Computed values

Q: What does DFT-PBEsol give for ScSiO (R3̄m)?
A: The volume is 14.4 Å³ per atom.

Task: estimate the DFT-HSE06 result for KMgBiI6 (P312).
Answer: volume 45.3 Å³ per atom

Task: estimate the DFT (LDA) result for CdClI (P2₁/m).
Answer: volume 29.6 Å³ per atom

Task: estimate the SevenNet-l3i5 (machine-learned potential) result for Mn2IrRh2PtAl2 (I-4).
Answer: volume 14.2 Å³ per atom

Q: What does DFT-r2SCAN give for BiCaSeS (R3m)?
A: The volume is 26.4 Å³ per atom.

Q: What does DFT-HSE06 give for Pt₆Y₂B (Fm3̄m)?
A: The volume is 16.2 Å³ per atom.

Q: What does DFT-r2SCAN give for Al₂HgO₄ (P4̄2m)?
A: The volume is 13.5 Å³ per atom.

Q: What does DFT-r2SCAN give for Pb₇Lu₃ (Cmmm)?
A: The volume is 27.6 Å³ per atom.

Task: estimate the r2SCAN+D3(BJ)-ATM result for coronene (C₂₄H₁₂) (1 GPa).
Answer: volume 8.9 Å³ per atom
In the lab, C24H12 (P21/c) at ambient pressure shows a volume of 9.92 Å³/atom (diffraction).

Q: What does MS0 give for Mg₃OSe₂ (Immm)?
A: The volume is 16.6 Å³ per atom.

Q: What does DFT-PBEsol give for AgSb₂PSe₂ (I4̄m2) (remark: doubtful: it relaxed to a cell whose proportions differ from the given one's by over 8%)?
A: The volume is 25.0 Å³ per atom.

Task: estimate the PET-OMat-S (machine-learned potential) result for Sn₄AgPd₁₅ (P4/mmm).
Answer: volume 16.4 Å³ per atom